Computed values

According to at 0 K, PBEsol, barium imide (space group I4mm) has a largest linear electro-optic coefficient at constant strain of 11.54 pm/V, a maximum clamped electro-optic figure of merit n³r of 130.0 pm/V and a max. n³r^S/ε (ε parallel to the field) of 7.83 pm/V.
According to optB86b-vdW, TlGeI3 (space group R3m) has a formation energy of -0.38 eV/atom.
At the r2SCAN+rVV10 level, In2HgSe2 (space group P63/mmc) shows a formation energy of -0.47 eV/atom.
According to r²SCAN, Ag3BiO3 (space group I41) has a net magnetization of 0.00 μ_B/atom.
In the lab, AgBr (Fm-3m) shows an electron mass of 0.215 m_e. According to r2SCAN+rVV10, B1 silver monobromide has an electron band mass of 0.22 mₑ.
According to r2SCAN+rVV10, BaNa2Rb2Sb2 (space group R-3m) has an average volume per atom of 37.0 Å³ per atom.
At the HSE06 level, Cs2I3Br (space group C2/m) shows a calculated smallest valence-to-conduction band separation at the same k-point of 2.56 eV.
According to r²SCAN, FeCaLiAs2 (space group P2/m) has a net magnetization of 0.00 μ_B/atom.